First-principles data

| formula | space group | case | functional | remark | result | experiment |
|---|---|---|---|---|---|---|
| SrCu2Se2 | I4/mmm, No. 139 | - | r²SCAN | without LO-TO splitting | ω_max(Γ) 188 1/cm | - |
| Rb2TeCl2Br4 | I4/m, No. 87 | - | DFT-LDA | - | heat of formation -1.41 eV/atom | - |
| Cd3Zn2SSe4 | R3m, No. 160 | - | SevenNet-l3i5 (machine-learned potential) | without LO-TO splitting | ω_max(Γ) 264 1/cm | - |
| Na2GeN2 | I4/mmm, No. 139 | -0.75% biaxial strain in the (100) plane | SOGGA | - | total energy per atom referenced to zero strain 0.769 meV atom⁻¹; average in-plane stress (σxx + σyy)/2 (tensile > 0) -0.927 GPa | - |
| CdHf3N4 | Pm-3m, No. 221 | - | PET-OMAD-S (machine-learned potential) | - | arithmetic mean of the Voigt and Reuss shear moduli 149.5 GPa; isotropic Young's modulus in the Voigt–Reuss–Hill (VRH) scheme 372.5 GPa; stiffness matrix element C11 487.9 GPa; stiffness matrix element C12 122.2 GPa; stiffness matrix element C44 130.7 GPa; ν (Hill average) 0.246 | - |
| Ba3SrCa2F6 | C2/m, No. 12 | - | BLYP | - | volume per atom 27.5 Å³/atom | - |
| Cd3Mg2STe4 | R3m | - | r²SCAN | - | electron band mass 0.16 m0 | - |
| Ni5SiAs | P4/mmm, No. 123 | +1% uniaxial strain along [001], other dimensions held | PET-OMat-S (machine-learned potential) | - | lowest zone-center optical phonon frequency (negative if imaginary) 135.3 1/cm | - |
| MgHg3S2Te2 | Pm, No. 6 | +1.6% biaxial strain in the (001) plane | HSE | - | computed minimum direct energy gap 0.496 eV | - |
| Ca2LaTaO6 | C2/m, No. 12 | - | r²SCAN | - | electron band mass 0.81 m0 | - |
| MgSiO3 post-perovskite | Cmcm | - | PBEsol+D3(BJ) | - | volume per atom 8.1 Å³/atom | MgSiO3 (Pbca): volume = 10.41 Å³/atom (diffraction) |
| strontium oxide (SrO) | P63/mmc, No. 194 | started as P63/mmc | DFT-LDA | - | bulk modulus K 83 GPa | SrO (rocksalt, Fm-3m): bulk modulus = 88 GPa (adiabatic) |
| GeSi6C | R3m, No. 160 | - | BEEF-vdW | - | density of states N(E) averaged over approximately EF ± 0.2 eV 0.042 states/eV per atom | - |
| Cs3Bi3Se5S | Cm | - | r²SCAN | - | volume per atom 33.7 Å³/atom | - |
| HgCd4Se5 | R3m, No. 160 | - | r²SCAN | - | harmonic mean of the directional hole effective masses 0.166 m0 | - |
| SrCa3S4 | P4/mmm | +1.5% uniaxial strain along [110] | DFT-LDA | - | total energy per atom referenced to zero strain 1.958 meV atom⁻¹; applied uniaxial stress (σ > 0 for tension) 1.974 GPa | - |
| HfIn | P21/m, No. 11 | - | rMS-RPBEl | - | density of states N(E) averaged over approximately EF ± 0.2 eV 0.785 states/eV per atom; average electron speed at the Fermi level 4.093 10⁵ m/s | - |
| germanium disulfide (GeS2) | Fdd2, No. 43 | +1.6% uniaxial strain along [010] | PBEsol+D3 | - | computed energy band gap 2.37 eV | unstrained GeS2 (phase not stated): band gap = 3.4 eV |
| AgHg2InSe3S | Cm | - | r2SCAN+SOC | - | volume per atom 27.7 Å³/atom | - |
| YCu3As2 | P-3m1, No. 164 | - | HSE | - | arithmetic mean of the Voigt and Reuss shear moduli 31.69 GPa; isotropic Young's modulus in the Voigt–Reuss–Hill (VRH) scheme 86.01 GPa; stiffness matrix element C11 196.7 GPa; stiffness matrix element C12 72.24 GPa; stiffness matrix element C13 53.55 GPa; stiffness matrix element C33 159.6 GPa | - |
| TiMoGe2 | Imm2 | - | BEEF-vdW | - | density of states N(E) averaged over approximately EF ± 0.2 eV 0.743 states/eV per atom; average electron speed at the Fermi level 3.691 10⁵ m/s | - |
| cristobalite silica | P41212, No. 92 | - | GGA-PBEsol | - | volume per atom 14.8 Å³/atom | volume = 14.11 Å³/atom (10 K, diffraction) |
| hexagonal lithium peroxide | - | - | mBJ | - | computed energy band gap 4.81 eV | optical gap = 3.0 eV (powder, 295 K, UV/Vis diffuse reflectance) |
| BaHfAs2O8 | P-3, No. 147 | - | MS0 | - | volume per atom 15.8 Å³/atom | - |
| MgY2Rh | P4/mmm | - | HISS | without LO-TO splitting | ω_max(Γ) 226 1/cm | - |
| B3PAsSb | Imm2, No. 44 | - | r²SCAN | - | harmonic mean of the directional hole effective masses 0.228 m0 | - |
| Be2SSe | I-42d | - | GGA-PBEsol | - | zero-frequency electronic refractive index (directional average) 2.408; birefringence (ne − no) 0.001 | - |
| MgIn2SiO6 | R-3, No. 148 | - | HSE | - | computed energy band gap 3.93 eV | - |
| LaCoPoO6 | P312 | - | HSE | - | heat of formation -1.67 eV/atom | - |
| Al3BP3Sb | P3m1, No. 156 | at 4 GPa | r²SCAN | - | lowest zone-center optical phonon frequency (negative if imaginary) 45.23 1/cm | - |
| ScCuOSe | P4/nmm, No. 129 | - | GGA-PBEsol | - | zero-frequency electronic refractive index (directional average) 3.185 | - |
| silver tetrachloroaurate (AgAuCl4) | C2/c, No. 15 | -2% biaxial strain in the (001) plane | HSE06+D3(BJ) | - | volume per atom 23.7 Å³/atom | unstrained AgAuCl4 (C2/c): volume = 24.88 Å³/atom (diffraction) |